Simulation summary

RbSnTe2 (I4/mcm) | r2SCAN meta-GGA | volume per atom: 37.6 A^3/atom
orthorhombic Ga₄Ta₃ (#71) | r2SCAN meta-GGA | volume per atom: 16.1 A^3/atom
triclinic Ni₂Cu₄Pt (#2) | HSE06 hybrid DFT | volume per atom: 12.0 A^3/atom
anti-CdI2-type dititanium oxide, under uniaxial strain of -1% in the [1-100] direction | CHGNet 0.3.0 (machine-learned potential) | volume per atom: 12.5 A^3/atom
tetragonal NbBiBa₂O₆ (#87) | DFT (PBEsol) | volume per atom: 15.5 A^3/atom
orthorhombic V₂Ti₂CN₃ (#65), under uniaxial strain of +1.2% in the [001] direction | GFN1-xTB (tight binding) | volume per atom: 8.5 A^3/atom
monoclinic In₃NAsSb (#8), Cm ordered phase, 56% dissimilar pairs | r2SCAN meta-GGA | volume per atom: 25.5 A^3/atom
Bi3InSe6 (R3m) | r²SCAN+D3(BJ) | volume per atom: 28.1 A^3/atom
tetragonal Co₄RuMnSc₂C₂ (#139) | DFT (PBEsol) | volume per atom: 11.2 A^3/atom
cubic potassium niobate (#221), under uniaxial strain of +3% in the [001] direction | vdW-DF-C09 | volume per atom: 13.0 A^3/atom; vs lab value: unstrained KNbO3 (P4mm): volume = 12.98 Å³/atom (diffraction)
monoclinic Al₄CuRu₃ (#10) | MACE-MPA-0 (machine-learned potential) | volume per atom: 13.7 A^3/atom
Cu3Sn2Sb (P4/mmm) | DFT (PBEsol) | volume per atom: 18.2 A^3/atom
orthorhombic InLaCa₂S₄ (#65) | PET-OMat-S+D3(BJ) (machine-learned potential) | volume per atom: 25.1 A^3/atom
Mn2Co21B6 (Fm-3m) | DFT (PBEsol) | volume per atom: 9.3 A^3/atom
orthorhombic Sn₄Mo₃ReW₄ (#38), biaxially strained by +0.75% in the (100) plane | DFT (PBEsol) | volume per atom: 18.5 A^3/atom
InGaAlS3 (Cm) | PET-OMat-S+D3(BJ) (machine-learned potential) | volume per atom: 22.9 A^3/atom